With DFT-PBE, we obtain for CoPtNi2Si4 (Pm) (-1% (010) biaxial strain) a calculated E_g of 0.0 eV. In experiments on InAs0.5Sb0.5 (alloy, zinc blende, F-43m), the band gap is 0.11 eV (film, 5 K, magneto-infrared transmission). Calculations on ordered InAs0.5Sb0.5 (P3m1) (P = 1.5 GPa) with B3PW91 yield a calculated E_g of 0.0 eV. With DFT-PBEsol, we obtain for WB4 (tungsten tetraboride) (Immm) (+0.75% (001) biaxial strain) a calculated E_g of 0.0 eV. Calculations on LiHg6Cd (P4/mmm) with AM05 yield a calculated E_g of 0.0 eV. With PBE0@PBE, we obtain for MgSn2O5 (Cmcm) a calculated E_g of 4.3 eV. With DFT-PBE, we obtain for Ca2ZnO3 (Immm) (+3.6% (001) biaxial strain) a calculated E_g of 2.3 eV. With rSCAN, we obtain for PdCuPtSn (F-43m) a calculated E_g of 0.0 eV. Calculations on ordered Sn0.1Si0.4Ge0.5 (I-4) (+2% strain along the [100] axis, no transverse cell relaxation) with HSE06@PBE yield a calculated E_g of 1.0 eV.